Within GGA-PBEsol, TiO2-II (Pbcn) is found to have a density ρ of 4.348 g/cm3, an average nearest-neighbor distance of 1.871 angstrom, a unit-cell parameter a of 4.541 angstrom, a lattice constant b of 5.498 angstrom, a unit cell dimension c of 4.886 angstrom and a ⟨dNN⟩ (Ti site, 6-fold coordination) of 1.967 angstrom. When it is measured, the density is 4.39 g/cm³ (srilankite) and a = 4.531, b = 5.501, c = 4.906 Å (powder, on the paper's own axes). monoclinic Al2 Ga4 P5 Sb1 (Pm) was studied in GFN1-xTB (tight binding), where its minimum optical phonon frequency ω_min at the Γ point (imaginary modes negative) equals 34.02 1/cm.